| formula | space group | method | remark | result | measured |
|---|---|---|---|---|---|
| ZB InP | - | AM05 | - | VRH shear modulus G 32.63 GPa; Hill-averaged Young's modulus 83.68 GPa; second-order elastic constant C$_{11}$ 92.42 GPa; second-order elastic constant C$_{12}$ 49.84 GPa; second-order elastic constant C$_{44}$ 43.45 GPa; Hill-averaged Poisson ratio 0.282 | shear modulus 34.3 GPa (isotropic average of measured elastic constants), Young's modulus 89 GPa, C11 102.2 GPa (zinc-blende, single crystal, 298 K, average of three measurements, ultrasound velocity), C12 57.3 GPa (zinc blende, 300 K), C44 46 GPa (single crystal, 298 K), Poisson's ratio 0.292 (isotropic average of measured elastic constants) |
| ordered CdSe$_{0.25}$S$_{0.75}$ | P$\bar{4}$3m | PBE | - | VRH shear modulus G 16.42 GPa; Hill-averaged Young's modulus 44.62 GPa; ΔH$_{mix}$ relative to CdSe (F$\bar{4}$3m) and CdS (F$\bar{4}$3m) 4.562 meV per atom; Hill-averaged Poisson ratio 0.358; aggregate compressional wave velocity V$_P$ 3.945 km/s; transverse acoustic velocity v$_T$ in polycrystalline form 1.853 km/s | - |
| Si3Ge5 | P-43m | PBE | - | VRH shear modulus G 52.93 GPa; Hill-averaged Young's modulus 127.2 GPa; mixing energy relative to Si and Ge in the Fd$\bar{3}$m structure 26.67 meV per atom; Hill-averaged Poisson ratio 0.202; estimated Vickers hardness (empirical correlation) 7.992 GPa; aggregate compressional wave velocity V$_P$ 5.861 km/s | - |
| ordered Sn$_{0.375}$Si$_{0.625}$ | P$\bar{4}$3m | SevenNet-l3i5 (machine-learned potential) | - | VRH shear modulus G 27.44 GPa; Hill-averaged Young's modulus 70.15 GPa; max. Γ phonon freq. (computed cell) 396.3 1/cm; mixing energy relative to Si and Sn in the Fd$\bar{3}$m structure 170.5 meV per atom | - |
| In6As3Sb2P | P31m | PBEsol | doubtful | VRH shear modulus G 21.71 GPa; Hill-averaged Young's modulus 57.16 GPa; Hill-averaged Poisson ratio 0.317; estimated Vickers hardness (empirical correlation) 3.278 GPa; aggregate compressional wave velocity V$_P$ 3.823 km/s; transverse acoustic velocity v$_T$ in polycrystalline form 1.980 km/s | - |
| ordered In$_{0.4}$Ga$_{0.6}$As | Imm2 | MACE-MPA-0 (machine-learned potential) | - | VRH shear modulus G 25.28 GPa; Hill-averaged Young's modulus 65.89 GPa; Hill-averaged Poisson ratio 0.303; estimated Vickers hardness (empirical correlation) 3.817 GPa; aggregate compressional wave velocity V$_P$ 4.161 km/s; transverse acoustic velocity v$_T$ in polycrystalline form 2.210 km/s | - |
| AlCoFe$_2$ | P4/mmm | MACE-MPA-0 (machine-learned potential) | doubtful: it relaxed to a cell whose proportions differ from the given one's by over 8% | VRH shear modulus G 67.59 GPa; Hill-averaged Young's modulus 176.2 GPa; second-order elastic constant C$_{11}$ 208.5 GPa; second-order elastic constant C$_{12}$ 134.1 GPa; second-order elastic constant C$_{13}$ 136.6 GPa; second-order elastic constant C$_{33}$ 148.3 GPa | - |
| Ge$_4$Hf$_3$Si$_4$V | C222 | SevenNet-0 (machine-learned potential) | - | VRH shear modulus G 49.89 GPa; Hill-averaged Young's modulus 133.8 GPa; max. Γ phonon freq. (computed cell) 287.0 1/cm; ΔH$_{mix}$ relative to VSiGe (F222) and HfSiGe (F222) 16.38 meV per atom | - |